1. Ag3RbS2 (C2/m), I substituting for S (I_S) (site 2 of 2), 1 out of 12: HSE06 calculated width of the largest electronic gap close to EF 1.029 eV, calculated electronic gap between occupied and empty levels 0.000 eV
2. Y3Rh2Sn, (101) film, about 10 Å thick (on the ordered crystal's own axes), with Ir for the outermost Rh: HSEsol D(E) averaged from about 0.2 eV below to about 0.2 eV above EF 0.440 states/eV per atom
3. RuNbC (P4/nmm): GAM mean atomic volume 12.2 A^3/atom
4. Ga2In4PAs5 (P1), Ti substituting for In (Ti_In) (site 1 of 4), 1 out of 12: r²SCAN+rVV10 calculated width of the largest electronic gap close to EF 0.388 eV, calculated electronic gap between occupied and empty levels 0.076 eV
5. tetragonal NbSrO3: PBEsol+DMFT largest long-lived d-shell local moment in the paramagnetic state 0.159 Bohr magnetons, maximum instantaneous local moment of a d shell 1.494 Bohr magnetons
6. CaPS3 (R-3), sheet, 3 layers: HISS calculated band gap 4.41 eV
7. SnSc3O (C2/m): PBEsol lattice parameter along the a axis 8.706 angstrom, b 8.706 angstrom, c lattice constant 4.491 angstrom
8. Co4Nb4SiGe3 (P-43m): OFR2 enthalpy of mixing ΔH_mix from the F-43m end members NbCoGe and NbCoSi 0.196 meV atom⁻¹
9. Ni2Fe (P-62m), neutral Fe vacancy defect (v_Fe) (site 2 of 2), 27-atom host supercell, Fe-rich regime: r²SCAN+rVV10 formation energy 1.07 eV
10. Ta4FeP (P4/mcc), Pt substituting for Fe, 1 in 4: r2SCAN ΔE_sub -1.15 eV
11. Ag3AsSe4 (Pmn21): PET-MAD-S 1.6 (machine-learned potential) ΔEf -0.12 eV per atom
12. Pd6Ti2HfMg3 (Cmmm): MACE-MPA-0 (machine-learned potential) ΔEf -0.67 eV per atom
13. PtSrBaSi(11-20) surface (R3m), 6.4 Å thick film: HSE06 (remark: doubtful: it includes the strain energy of another functional's geometry) E_surf 0.61 J m⁻²
14. Ni4MoTa5Ru6 (Fmm2): r2SCAN ΔEf -0.04 eV per atom
15. Ag3I2ClBr6 (C2/m): HSE06 mean atomic volume 33.1 A^3/atom
16. MoSeTe (P63mc), sheet, 4 layers: r²SCAN+D3(BJ) (remark: doubtful) WF 3.54 eV
17. rock-salt uranium antimonide: LDA magnetic moment 1.25 μB per atom
18. CdIn2SeTe3 (P1), neutral Te-on-Cd antisite, 35-atom cell: HSE06 calculated width of the largest electronic gap close to EF 1.412 eV, calculated electronic gap between occupied and empty levels 1.412 eV
19. Nb3ZrN4(11-20) surface (P-6m2), 6.0 Å thick film: r²SCAN+D3(BJ)-ATM+SOC (remark: doubtful: it includes the strain energy of another functional's geometry) E_surf 2.88 J m⁻²
20. In4AgAu15 (P4/mmm), neutral In vacancy defect (v_In) (site 2 of 2), supercell of 40 atoms: PBEsol D(E) averaged from about 0.4 eV below to about 0.4 eV above EF 0.334 states/eV per atom
21. Y2Cu3Al2 (C2/m): r2SCAN Debye temperature from elastic wave velocities 336.8 K
22. YRe4Si2 (P42/mnm), (001) surface, 10.3 Å film: SG4 calculated band gap 0.00 eV
23. AlZn8Pt6 (R-3): PBEsol mean atomic volume 15.8 A^3/atom
24. ordered Cd0.375Zn0.625Te (Pmm2), Bi substituting for Te (Bi_Te) (site 5 of 6), 1 out of 16: LDA (remark: doubtful: it includes the strain energy of another functional's geometry) ΔE_sub 1.66 eV
25. Fe4ThP12 (Im-3): PBEsol lattice parameter along the a axis 7.723 angstrom [measured: a = 7.8 Å (diffraction)]
26. AlB2-type terbium diboride: PBEsol ΔEf -0.66 eV per atom
27. AlGaBa (P4/nmm), In substituting for Ga (In_Ga), 1 out of 8: r2SCAN (remark: doubtful: the k-mesh, or the interpolation on it, may be too coarse) lattice parameter along the a axis 4.518 angstrom, c lattice constant 8.351 angstrom
28. CuAg(100) surface (P4/nmm), 7.1 Å thick film: vdW-DF-C09 calculated band gap 0.00 eV
29. CuBaPS4(100) surface (I-4), 10.1 Å thick film: HSE06 calculated minimum vertical band gap 3.359 eV
30. CuCa2N2 (I4/mmm), Cd substituting for Cu (Cd_Cu), 1 out of 9: HISS D(E) averaged from about 0.4 eV below to about 0.4 eV above EF 0.321 states/eV per atom
31. InSn5O3F3Br3 (P1), close pair: LDA (remark: doubtful: it includes the strain energy of another functional's geometry) E(pair) − E(isolated defects) -0.288 eV
32. CoIr3(11-20) surface (P-6m2), 8.1 Å thick film: PBEsol D(E) averaged from about 0.2 eV below to about 0.2 eV above EF 1.405 states/eV per atom, spin polarization around the Fermi energy -17.07 %, largest local magnetic moment (spin contribution) 1.830 Bohr magnetons